[r2SCAN meta-GGA] Ge2PbSi (space group #25), +1.5% biaxial strain in the (001) plane: density of states within about 0.2 eV of the Fermi level = 0.071 states/eV per atom, energy relative to the unstrained cell = 3.575 meV/atom, mean in-plane stress, positive in tension = 1.447 GPa
[optB88-vdW] GeHf3O (space group #63): density of states within about 0.2 eV of the Fermi level = 0.302 states/eV per atom
[BEEF-vdW] CaLaTe4Y2 (space group #10), +0.8% uniaxial strain along [001]: density of states within about 0.2 eV of the Fermi level = 0.605 states/eV per atom, energy relative to the unstrained cell = 0.299 meV/atom, uniaxial stress, positive in tension = 0.322 GPa
[r2SCAN meta-GGA] PdSbU (space group #194) (remark: doubtful: this method may have relaxed the cell to another structure than the given one): density of states within about 0.2 eV of the Fermi level = 0.898 states/eV per atom
[r2SCAN meta-GGA] Zr2CrWN4 (space group C2/m), on the lattice of Zr2TiWN4: density of states within about 0.2 eV of the Fermi level = 0.301 states/eV per atom, spin polarisation near the Fermi level = -2.47 %, largest spin moment on one atom = 2.719 μB
[r²SCAN+SOC] Ti2Co3NiSiGe3 (space group P1), +2% uniaxial strain along [100]: density of states within about 0.2 eV of the Fermi level = 0.723 states/eV per atom
[v2-sregTM] Ga4ScV2 (space group #139): density of states within about 0.2 eV of the Fermi level = 0.496 states/eV per atom
[r2SCAN meta-GGA] Co4CuPd (space group #174), +1.6% uniaxial strain along [11-20]: density of states within about 0.2 eV of the Fermi level = 0.734 states/eV per atom, spin polarisation near the Fermi level = -62.35 %, largest spin moment on one atom = 1.961 μB
[DFT (PBEsol)] PtNiCu2Al6 (space group P3m1), +1% biaxial strain in the (0001) plane, other dimensions held: density of states within about 0.2 eV of the Fermi level = 0.196 states/eV per atom, energy relative to the unstrained cell = 2.679 meV/atom, mean in-plane stress, positive in tension = 2.947 GPa
[HSE12+SOC] BaRh3Sn2 (space group #191): density of states within about 0.2 eV of the Fermi level = 0.229 states/eV per atom
[BEEF-vdW] Nb7Ni (space group #229), on the lattice of V7Ni: density of states within about 0.2 eV of the Fermi level = 0.731 states/eV per atom, shear modulus (Hill average) = 135.1 GPa, Young's modulus (Hill average) = 367.6 GPa, elastic constant C11 = 619.6 GPa, elastic constant C12 = 350.7 GPa, elastic constant C44 = 135.5 GPa
[PBEsol+D3] Al3N2Sb (space group #71): density of states within about 0.2 eV of the Fermi level = 0.216 states/eV per atom
[v2-sregTM] MnB4 (space group Pnnm), +1.5% uniaxial strain along [001], other dimensions held: density of states within about 0.2 eV of the Fermi level = 0.127 states/eV per atom, spin polarisation near the Fermi level = -28.24 %, largest spin moment on one atom = 0.625 μB
[DFT (PBEsol)] B2GaNSb2 (space group #156): density of states within about 0.2 eV of the Fermi level = 0.087 states/eV per atom, shear modulus (Hill average) = 67.82 GPa, Young's modulus (Hill average) = 166.9 GPa, elastic constant C11 = 203.9 GPa, elastic constant C12 = 61.68 GPa, elastic constant C13 = 38.40 GPa
[r2SCAN meta-GGA] lanthanum ferrite (LaFeO3) (space group #221): density of states within about 0.2 eV of the Fermi level = 0.299 states/eV per atom, spin polarisation near the Fermi level = -34.35 %, largest spin moment on one atom = 3.721 μB [measured: LaFeO3 (Pnma): ordered moment = 4.6 μB (for Fe)]
[DFT-LDA] 1T-tantalum disulfide, -2.25% uniaxial strain along [11-20]: density of states within about 0.2 eV of the Fermi level = 0.462 states/eV per atom, mean Fermi velocity = 5.709 10⁵ m/s
[r2SCAN meta-GGA] ordered MnP0.25As0.75 (space group #6), +2.4% uniaxial strain along [001]: density of states within about 0.2 eV of the Fermi level = 0.550 states/eV per atom, spin polarisation near the Fermi level = -10.83 %, largest spin moment on one atom = 2.380 μB
[rVV10] PtV2S6 (space group C2/m), at 6 GPa: density of states within about 0.2 eV of the Fermi level = 0.199 states/eV per atom
[DFT (PBEsol)] TaCo2Al (space group Fm-3m), +2% biaxial strain in the (110) plane, other dimensions held: density of states within about 0.2 eV of the Fermi level = 0.411 states/eV per atom, mean Fermi velocity = 2.926 10⁵ m/s, spin polarisation near the Fermi level = 23.94 %, largest spin moment on one atom = 1.003 μB, magnetocrystalline anisotropy (positive for an easy axis) = -0.023 meV/atom, magnetocrystalline anisotropy per volume (positive for an easy axis) = -0.275 MJ/m³ [measured: unstrained TaCo2Al (Fm-3m): ordered moment = 0.75 μB (for Co)]
[DFT-LDA] Ba6AlBiSb (space group P-6): density of states within about 0.2 eV of the Fermi level = 1.009 states/eV per atom
[r2SCAN meta-GGA] ordered Ta2In0.5Ga0.5 (space group #12), -1% biaxial strain in the (001) plane: density of states within about 0.2 eV of the Fermi level = 0.773 states/eV per atom, energy relative to the unstrained cell = 2.614 meV/atom, mean in-plane stress, positive in tension = -2.389 GPa
[MS-B86bl] Co2Ir3 (space group #139): density of states within about 0.2 eV of the Fermi level = 1.095 states/eV per atom, spin polarisation near the Fermi level = 2.39 %, largest spin moment on one atom = 1.395 μB
[r2SCAN meta-GGA] TiTe5 (space group Cmmm) (remark: doubtful): density of states within about 0.2 eV of the Fermi level = 0.609 states/eV per atom
[HSE06 hybrid DFT] Ag4InSc5 (space group #123): density of states within about 0.2 eV of the Fermi level = 0.493 states/eV per atom